Computed values

ordered ThSe$_{0.5}$S$_{2.5}$ (Pm), atomically thin sheet, 1 monolayer
functional: r2SCAN+rVV10
remark: doubtful
ionization potential (IP): 6.40 eV

Zr$_{3}$TaC$_{4}$ (R$\bar{3}$m)
functional: DFT-PBE
D(E) averaged from about 0.4 eV below to about 0.4 eV above E$_{F}$: 0.230 states/eV per atom

Sc3C2F (P-3m1), (11-20) surface, 6.6 Å film
functional: DFT-PBEsol
ionization potential (IP): 3.27 eV

B2 MgDy
functional: DFT-PBEsol
cell parameter a: 3.771 angstrom
volumetric mass density: 5.785 g/cm3
mean nearest-neighbour (NN) spacing: 3.266 angstrom
shortest interatomic contact: 3.266 angstrom
experimental value: a = 3.759 Å (powder, diffraction)

B1 KCl
functional: DFT-PBEsol
⟨ε$_{∞}$⟩: 2.383
long-wavelength refractive index n$_{∞}$ averaged over polarisation directions: 1.544
birefringence Δn (n$_{e}$ − n$_{o}$): 0.000
experimental value: electronic permittivity 2.13 (NaCl structure, square of refractive index), refractive index 1.4904 (at 589 nm, 293 K, relative to air)

ScTaB2 (Pmn21), (100) surface, 9.4 Å film
functional: DFT-PBE
work function: 3.59 eV

Pt2SSe3 (P2/m), sheet, 1 layer
functional: rev-vdW-DF2
E$_{vac}$ − E$_{CBM}$: 4.57 eV

ordered Sc$_{0.5}$Al$_{0.5}$N (110) (P4/mmm), 6.5 Å thick layer
functional: DFT (LDA)
computed E$_{g}$ (direct): 1.255 eV